Computed values

CaCs2H4 (I4/mmm); r2SCAN+rVV10; volume 22.7 Å³ per atom
Zr2Fe (I4/mcm); r²SCAN; volume 19.0 Å³ per atom [measured: volume = 19.01 Å³/atom (diffraction)]
BBaNO (R-3c); HSE; volume 15.0 Å³ per atom
Zr32BC24N7 (P4/mmm); r²SCAN; volume 12.9 Å³ per atom
BiF6Ni (P-1); r²SCAN; volume 14.4 Å³ per atom
Li4Cu(C6H4O3N)4(OH)·3H2O (P1); r2SCAN+D4; volume 9.6 Å³ per atom
LiSSbSe (Pnma); r2SCAN+rVV10; volume 23.5 Å³ per atom
Be2Si2SbAs3 (Pc); r²SCAN; volume 20.3 Å³ per atom